Simulation summary

ordered Zn<sub>0.75</sub>Cd<sub>0.25</sub>S<sub>0.75</sub>Se<sub>0.25</sub> in Cm
functional: DFT-PBEsol
volume: 21.3 Å³/atom

GeBiSbTe4 in R3m
functional: rev-vdW-DF2
volume: 31.8 Å³/atom

LiNbO3-type ZnSnO<sub>3</sub> in R3c
functional: DFT-r2SCAN
volume: 11.3 Å³/atom

Si2CGe in Cm
functional: MACE-MPA-0 (machine-learned potential)
remark: doubtful: it relaxed to a cell whose proportions differ from the given one's by over 8%
volume: 14.9 Å³/atom

Mn<sub>2</sub>CoPtNi<sub>12</sub> in I4/mmm
functional: MACE-MPA-0 (machine-learned potential)
volume: 11.5 Å³/atom

Bi3Sb3SeS2Te6 in Cm
functional: PBE+D3(BJ)
volume: 29.9 Å³/atom

BiSbSTe<sub>2</sub> in R3m
functional: MACE-MPA-0+D3(BJ) (machine-learned potential)
volume: 29.6 Å³/atom

Ti<sub>2</sub>CN in R-3m
functional: PET-MAD-S 1.6 (machine-learned potential)
volume: 9.9 Å³/atom

TiAl2 in Cmmm
functional: DFT-PBEsol
volume: 15.6 Å³/atom
experiment: volume = 16.09 Å³/atom (diffraction)

ordered Li<sub>2</sub>TiSi<sub>0.5</sub>Ge<sub>0.5</sub>O<sub>5</sub> in P-4m2
functional: MACE-MPA-0 (machine-learned potential)
volume: 10.9 Å³/atom

PbGe<sub>5</sub> in P2<sub>1</sub>
functional: DFT-PBEsol
volume: 22.6 Å³/atom

GaBiO<sub>3</sub> in R3c
functional: DFT-PBE
volume: 12.7 Å³/atom

Cd2HgZn2S5 in R3m
functional: DFT-PBE
volume: 23.8 Å³/atom

In2Al3As5 in R3m
functional: DFT-PBEsol
volume: 25.0 Å³/atom

La<sub>2</sub>HfTiO<sub>7</sub> in Imma
functional: PW91
volume: 13.8 Å³/atom

Fe5CoNi4 in P2/m
functional: MEAM (force field)
volume: 11.5 Å³/atom